Nb1 Ta5 [P-3m1, trigonal], uniaxial ε_[0001] = +1.5%, ε_⊥ = 0
functional: PBEsol
calculated VBM–CBM gap: 0.00 eV

Ge1 O8 Zr3 [I-42m, tetragonal], -0.8% [001] uniaxial strain
functional: r²SCAN
volume per atom: 11.0 Å³/atom
experimental value: unstrained Ge1 O8 Zr3 (I-42m): volume = 10.91 Å³/atom (diffraction)

SrAgCoF6 [Cc]
functional: PBE+U
volume per atom: 16.0 Å³/atom

Cd5 Hg1 S2 Te4 [P3m1, trigonal]
functional: TASK
hole eff. mass (directional harmonic avg.): 0.295 m₀

As2 In2 Sr1 [R-3m, rhombohedral], using the SrAl2As2 cell parameters
functional: PBEsol
remark: doubtful: the gap is so narrow that the bands may be inverted
CBM effective mass: 0.05 m₀

Ag1 Al5 Ni1 Rh1 [P3m1, trigonal]
functional: PBEsol
volume per atom: 15.1 Å³/atom

Co2 Ga3 Mn1 [P4/mmm, tetragonal]
functional: HSE06
total magnetic moment per atom: 0.99 Bohr magnetons per atom

LaTaO4 (lanthanum tantalate) [I4_1/a, tetragonal], at a pressure of 20 GPa
functional: HSE06
calculated VBM–CBM gap: 6.13 eV

Cd1 F6 Hf1 [R-3, rhombohedral]
functional: BEEF-vdW
calculated VBM–CBM gap: 5.93 eV

ordered In0.125Ga0.875Se0.875S0.125 [P3m1, trigonal]
functional: LDA
hole eff. mass (directional harmonic avg.): 0.226 m₀

Al3 As2 Sb1 [P-3m1, trigonal], P-3m1 site ordering, fraction of unlike pairs = 17%
functional: PBEsol
E_f: -0.15 eV atom⁻¹

Fe1 Nb8 [Fmmm, orthorhombic]
functional: r²SCAN+rVV10
volume per atom: 17.0 Å³/atom

CrFBr2 [Immm]
functional: HSE06
total magnetic moment per atom: 0.75 Bohr magnetons per atom

C4 Mo1 Si1 W2 [P3m1, trigonal]
functional: r²SCAN+rVV10
average DOS within approximately ±0.4 eV of the Fermi level: 0.489 states/eV per atom

cubic SrTiO3 [Pm-3m]
functional: PBEsol+U
calculated minimum vertical band gap: 2.616 eV
experimental value: smallest direct gap = 3.75 eV (perovskite, ellipsometry)

Rb2GeClBr5 [I4mm]
functional: HSE06
calculated VBM–CBM gap: 2.13 eV

In2 Na1 Ni2 [C2/m, monoclinic], using the SrNi2In2 cell parameters
functional: TASK
calculated VBM–CBM gap: 0.00 eV

Cs1 Se2 Ti1 [C2/c, monoclinic], -3% biaxial strain parallel to (100)
functional: HSE06
CBM effective mass: 1.74 m₀

Al2 S3 Te2 [C2/m, monoclinic]
functional: PBEsol+D3
remark: doubtful: it relaxed to a cell whose proportions differ from the given one's by over 8%
CBM effective mass: 0.47 m₀

KPH [P1], -3% uniaxial strain along [100]
functional: r²SCAN
remark: doubtful: it relaxed to a cell whose proportions differ from the given one's by over 8%
volume per atom: 24.9 Å³/atom

rock-salt yttrium phosphide
functional: r²SCAN
average DOS within approximately ±0.2 eV of the Fermi level: 0.074 states/eV per atom
Voigt–Reuss–Hill shear modulus: 64.47 GPa
aggregate Young's modulus Y (VRH): 156.3 GPa
single-crystal elastic constant C11: 208.0 GPa
single-crystal elastic constant C12: 31.62 GPa
single-crystal elastic constant C44: 52.18 GPa

SiCl4 (silicon tetrachloride) [I-43m, cubic], at a pressure of 1 GPa
functional: PBEsol+D3(BJ)
CBM effective mass: 0.83 m₀

ordered KTa0.5Nb0.5O3 [Cm, monoclinic], -1% [001] uniaxial strain
functional: PBEsol
calculated minimum vertical band gap: 2.347 eV

Cd2NiC10N4O8H14Cl4 [P-1]
functional: r²SCAN
elastic-constant Debye temperature T_D: 275.1 K

Al1 Ni7 [Fm-3m, cubic]
functional: optB86b-vdW
total magnetic moment per atom: 0.30 Bohr magnetons per atom

Al1 Cu3 La2 Sn4 [P-4m2, tetragonal]
functional: r²SCAN
E_f: -0.49 eV atom⁻¹

C18H16Cl2N4Pd [P-1, triclinic]
functional: DD-r²SCANH
calculated minimum vertical band gap: 5.823 eV

delafossite copper indium oxide, -1% [1-100] uniaxial strain
functional: SevenNet-l3i5+D3(BJ) (machine-learned potential)
volume per atom: 13.8 Å³/atom
experimental value: unstrained CuInO2 (R-3m): volume = 13.60 Å³/atom (diffraction)

Ti2Si [I4/mcm]
functional: r²SCAN
average DOS within approximately ±0.2 eV of the Fermi level: 0.444 states/eV per atom
Voigt–Reuss–Hill shear modulus: 109.9 GPa
aggregate Young's modulus Y (VRH): 264.6 GPa
single-crystal elastic constant C11: 258.1 GPa
single-crystal elastic constant C12: 104.1 GPa
single-crystal elastic constant C13: 75.29 GPa

Cd1 Pb4 S3 Se2 [R3m, rhombohedral], +1.5% biaxial strain in (11-20), no Poisson relaxation
functional: HSE06
mean nearest-neighbour distance: 2.887 Å
minimum distance from Cd to its nearest neighbors: 2.782 Å
largest Cd–ligand distance in the first coordination shell: 3.213 Å

As1 Ga1 N3 Sc3 [P3m1, trigonal], using the GaIn3N3As cell parameters
functional: r²SCAN
bulk modulus B_0: 92 GPa

Sc2FeVO6 [R3]
functional: PBEsol
remark: doubtful
total magnetic moment per atom: 0.30 Bohr magnetons per atom